Computed values

[r²SCAN+rVV10] PBrCl8 in Cm: computed smallest valence-to-conduction band separation at the same k-point = 2.21 eV
[r²SCAN+U] Mn2KO4 in P1, no. 1: magnetization M = 0.0 μB/atom
[DD-RSH-CAM with spin-orbit coupling] SnSi3S8 in P1, no. 1: computed electronic band gap = 4.4 eV
[r²SCAN] MnPb4S5 in Pmmn, no. 59: maximum local moment m_max = 4.03 μB, magnetisation μ0M = 0.00 T, energy advantage of parallel spin alignment over the best alternative arrangement = -431 meV per magnetic atom
[r²SCAN+U] Cr2ScK4F12 in Fdd2, no. 43: computed smallest valence-to-conduction band separation at the same k-point = 1.85 eV
[r²SCAN] CaBiF7 in Pmmn: V/N = 16 Å3/atom
[r²SCANh] V4Ba3O12 in Cmm2, no. 35: maximum local moment m_max = 0.66 μB, magnetisation μ0M = 0.00 T, energy advantage of parallel spin alignment over the best alternative arrangement = -25 meV per magnetic atom
[r²SCAN+D3] magnesium hydroxide chloride (Mg(OH)Cl) in P21/m, no. 11: formation energy per atom = -2.1 eV per atom; vs measured: Mg(OH)Cl (phase not stated): formation enthalpy -799.6 kJ/mol (298 K)
[r²SCAN] Bi4MnTh3N2 in P4/nmm, no. 129: maximum local moment m_max = 4.22 μB, magnetisation μ0M = 0.00 T, magnitude of the spin polarization at the Fermi level = 0.0 %, energy advantage of parallel spin alignment over the best alternative arrangement = -270 meV per magnetic atom
[r²SCANh] Zn3MgO4 in Pm-3m, no. 221: computed smallest valence-to-conduction band separation at the same k-point = 4.24 eV, mass density = 6.19 g cm⁻³, E_hull (compound itself excluded from the hull) = 72 meV atom⁻¹; vs measured: Mg0.25Zn0.75O (alloy, wurtzite, P63mc): band gap 3.8 eV (film, 300 K, optical absorption)
[HSE] PbFCl-type EuBrF in P4/nmm: HSE06 band gap = 3.28 eV
[GGA-PBE] FeMn4P3 in P6322, no. 182: V/N = 11 Å3/atom
[r²SCAN] Cu2Li4Na3Cl11 in P-1, no. 2: maximum local moment m_max = 0.58 μB, magnetisation μ0M = 0.00 T, energy advantage of parallel spin alignment over the best alternative arrangement = -7.8 meV per magnetic atom
[r²SCAN+rVV10] EuPb3S4 in Cmmm, no. 65 (remark: the magnetic order is undecided): maximum local moment m_max = 6.78 μB, magnetisation μ0M = 0.39 T, magnitude of the spin polarization at the Fermi level = 72 %, energy advantage of parallel spin alignment over the best alternative arrangement = 0.0 meV per magnetic atom
[r²SCAN] ScCuS2 in P3m1, no. 156: mass density = 3.96 g cm⁻³, E_hull (compound itself excluded from the hull) = -30 meV atom⁻¹, cohesive energy = 4.94 eV per atom
[r²SCAN+rVV10] Cu2KF6 in Ima2, no. 46: magnetization M = 0.0 μB/atom
[HSE] Lu2MgZrO6 in P21/c: computed electronic band gap = 6.5 eV
[r²SCAN] germylrubidium (RbGeH3) in P21/m, no. 11: formation energy per atom = -0.2 eV per atom
[r²SCAN] IrOsYB2 in Fdd2, no. 43: magnetization M = 0.0 μB/atom
[r²SCAN] InIr3NpLa in P-3m1, no. 164: maximum local moment m_max = 3.51 μB, magnetisation μ0M = 0.00 T, magnitude of the spin polarization at the Fermi level = 0.0 %, energy advantage of parallel spin alignment over the best alternative arrangement = -13.2 meV per magnetic atom
[r²SCAN+rVV10 fit to orders, Monte Carlo] VMn2LiO6 in R3, no. 146, transition: Curie: Curie temperature TC by total-energy mapping = 235 K
[r²SCAN+U] sodium tetrachlorocobaltate (Na2CoCl4) in Fd-3m, no. 227: computed electronic band gap = 3.7 eV
[HSE] MgNd2BaO5 in Immm, no. 71 (remark: 4f levels left out): computed electronic band gap = 4.1 eV
[r²SCAN] Mn2FeBe3 in P63/mmc: maximum local moment m_max = 3.20 μB, magnetisation μ0M = 0.00 T, magnitude of the spin polarization at the Fermi level = 0.0 %
[GGA-PBE] Ta5In in P4/mmm: shear modulus μ = 63 GPa, elastic modulus (E) = 168 GPa
[PBE+U] BFO (BiFeO3) in P213, no. 198: maximum local moment m_max = 3.83 μB, magnetisation μ0M = 0.00 T, energy advantage of parallel spin alignment over the best alternative arrangement = -158 meV per magnetic atom; vs measured: BiFeO3 (R3c): saturation magnetisation 0.0013 T (298 K, approximate, epitaxial film of an antiferromagnet); BiFeO3 (R3c): ordered moment 3.9 μB (for Fe, give or take 0.2, including the spin that spreads onto neighbouring oxygen, at 5 K, by inelastic neutron scattering, on a single crystal)
[r²SCAN+rVV10] Cr3KAs3 in P21/m, no. 11: maximum local moment m_max = 2.58 μB, magnetisation μ0M = 0.18 T, magnitude of the spin polarization at the Fermi level = 69 %, energy advantage of parallel spin alignment over the best alternative arrangement = -153 meV per magnetic atom
[r²SCAN] MnNaGe in P4/nmm, no. 129: energy advantage of parallel spin alignment over the best alternative arrangement = 16 meV per magnetic atom
[GGA-PBE] SmAsS in Pnma, no. 62: mass density = 6.46 g cm⁻³, E_hull (compound itself excluded from the hull) = -89 meV atom⁻¹, N(EF) = 0.01 per eV per atom
[r²SCAN] Ta4GaC3 in P63/mmc, (0001) surface: surface energy = 2.4 J m⁻²
[r²SCAN] Os2RaO6 in Cmcm, no. 63: formation energy per atom = -1.6 eV per atom
[r²SCAN+U+rVV10] K3Fe4Cl12 in P1: mass density = 2.83 g cm⁻³, E_hull (compound itself excluded from the hull) = 48 meV atom⁻¹